DFT results

Calculations on an atomically thin sheet of Sn₃GeSSe₂Te (using the Pb₃GeSSe₂Te cell parameters) with PBE (remark: doubtful) yield an ionisation energy of 4.64 eV.
With PW91, we obtain for cubic gallium arsenide (ε_biax = -1.6% in the (001) plane) a strain energy Es of 4.103 meV per atom and an average in-plane normal stress (+ tensile, − compressive) of -1.724 GPa.
Calculations on NiAs-type CrTe [P63/mmc] (spins ferromagnetic) with PBE yield a net magnetization of 1.78 μ_B/atom. Experimentally, CrTe (NiAs-type hexagonal, P63/mmc) has a saturation moment per atom of 1.15 μB (2 K, vibrating sample magnetometry).
With LDA, we obtain for tetragonal ZrVN₂ [No. 123] (remark: doubtful: it includes the strain energy of another functional's geometry) an E_form of -1.89 eV atom⁻¹.